When Ga2AlN3 [I-4m2] is calculated with PET-OMAD-S (machine-learned potential), the volume per atom is 11.1 Å³/atom.
When ordered Cd₀.₅Zn₀.₅S [P4̄m2] (at 2 GPa) is calculated with PBEsol, the volume per atom is 21.3 Å³/atom.
When hexagonal B₂Ti (+2.4% uniaxial strain along [1-100]) is calculated with PET-MAD-S 1.6 (machine-learned potential), the volume per atom is 8.7 Å³/atom. Experimentally, unstrained B2Ti (P6/mmm) has a volume of 8.55 Å³/atom (diffraction).
When NaCl-type IK is calculated with PBEsol, the volume per atom is 43.1 Å³/atom. When IK (Fm-3m) is measured, the volume is 43.78 Å³/atom (diffraction).
We ran rev-vdW-DF2 on löllingite (As₂Fe) (at 20 GPa) and found that its volume per atom is 13.8 Å³/atom. In the lab, As2Fe (Pnnm) at ambient pressure shows a volume of 15.24 Å³/atom (diffraction).
When rock-salt CZr [Fm3̄m] (at 6 GPa) is calculated with PBE, the volume per atom is 12.7 Å³/atom. In the lab, CZr (Fm-3m) at ambient pressure shows a volume of 12.98 Å³/atom (298 K, diffraction).
We ran LDA on GaAlN2 [P4/mmm] (at 20 GPa) and found that its volume per atom is 8.1 Å³/atom.
We ran LDA on Li₈O₃S [Pm3̄m] and found that its volume per atom is 9.4 Å³/atom.
When CaMg₂N₂ [P3̄m1] is calculated with PBEsol, the volume per atom is 13.0 Å³/atom.
We ran r²SCAN on AuHf₂ [I4/mmm] (+1.6% biaxial strain in the (001) plane) and found that its volume per atom is 20.5 Å³/atom. Experimentally, unstrained AuHf2 (I4/mmm) has a volume of 20.19 Å³/atom (diffraction).
We ran PBE on hcp Mg and found that its volume per atom is 22.8 Å³/atom. When it is measured, the volume is 23.24 Å³/atom (diffraction).
When cubic F₂Sr is calculated with PBE, the volume per atom is 16.7 Å³/atom. As measured, F2Sr (Fm-3m) has a volume of 15.54 Å³/atom (diffraction).
When Ca₃GeN [Pm3̄m] is calculated with r²SCAN, the volume per atom is 22.0 Å³/atom. When Ca3GeN (Pm-3m) is measured, the volume is 21.53 Å³/atom (diffraction).
When beta-cristobalite O₂Si [I4̄2d] is calculated with MACE-MPA-0 (machine-learned potential), the volume per atom is 15.8 Å³/atom. Measurements on O2Si (P3221) find a volume of 12.55 Å³/atom (diffraction).
When ordered Ta₀.₇₅Nb₀.₂₅ [Fm3̄m] is calculated with PBEsol, the volume per atom is 17.6 Å³/atom.
We ran PBE on Mg2Si [Fm-3m] (-2.25% uniaxial strain along [110]) and found that its volume per atom is 21.1 Å³/atom. Experiment gives unstrained Mg2Si (Fm-3m) a volume of 21.34 Å³/atom (diffraction).